Computed values

rhombohedral perovskite lanthanum aluminum oxide, uniaxial [0001] strain of +2% by vdW-DF -> atomic volume 11.7 Å3/atom; vs experimental value: unstrained LaAlO3 (R-3c): volume 11.05 Å³/atom (diffraction)
Cd2HgZnS4 (P3m1) by GGA-PBE -> atomic volume 24.8 Å3/atom
RbAg4In6 (P-6m2) by r²SCAN -> atomic volume 24.3 Å3/atom
MnB12C2 (Imma) by GGA-PBE -> atomic volume 7.3 Å3/atom